Computed values

Crystal & Space group & observed & Theory & Average volume per atom [Å3/atom] \\
\hline
Mg2TeSe & R-3m & - & DFT-PBEsol & 22.9 \\
phi-AgIn2 & - & volume = 22.17 Å³/atom (diffraction) & PET-MAD-S 1.6 (machine-learned potential) & 22.5 \\
Hf2ZrS4TeSe & Cm & - & vdW-DF-C09 & 23.9 \\
Ag3CuI4 & P-43m & - & DFT-r2SCAN & 33.3 \\
In2NAs & R3m & - & PET-OMAD-S (machine-learned potential) & 21.3 \\
HfTi2VO8 & Cm & - & PET-OMat-S+D3(BJ) (machine-learned potential) & 12.7 \\
C40 tungsten silicide & - & WSi2 (I4/mmm): volume = 13.48 Å³/atom (diffraction) & DFT-PBEsol & 13.3 \\
Te2Se & C2 & - & rVV10 & 32.2 \\
Pb4C3Sn & P-43m & - & DFT-PBE & 24.1 \\
In2SbP & P3m1 & - & r2SCAN+rVV10 & 29.9 \\
ScNi6C2S2 & Pm & - & DFT (LDA) & 12.2 \\
In3GaN4 & P-43m & - & SevenNet-l3i5 (machine-learned potential) & 14.9 \\
Ba2PbAs2O8 & P1 & - & DFT-PBEsol & 15.5 \\
ZrTiCoSi2 & I-4m2 & - & DFT-PBEsol & 15.0 \\
Al7P3Sb4 & C2 & - & DFT-PBE & 25.7 \\
Ga3BNP3 & Amm2 & - & r2SCAN+D3(BJ) & 15.7 \\
W2S3Se & Cm & - & PBE+D3(BJ) & 18.0 \\
β-MgCl2 & P-3m1 & volume = 22.68 Å³/atom (diffraction) & MACE-MPA-0+D3(BJ) (machine-learned potential) & 22.2 \\
SrCaTi2O6 & I-42m & - & PET-OMat-S (machine-learned potential) & 11.9 \\
InPb & I-4m2 & - & DFT-PBEsol & 28.7 \\
low cristobalite (silicon dioxide) & - & volume = 14.11 Å³/atom (10 K, diffraction) & DFT-PBEsol & 14.9 \\
AgAl & R-3m & volume = 17.18 Å³/atom (diffraction) & PW91 & 17.2 \\
CoCuGaAs & Pmn21 & - & DFT-r2SCAN & 13.8 \\
HfSnS4 & Imma & - & PET-MAD-S 1.6+D3(BJ) (machine-learned potential) & 22.9 \\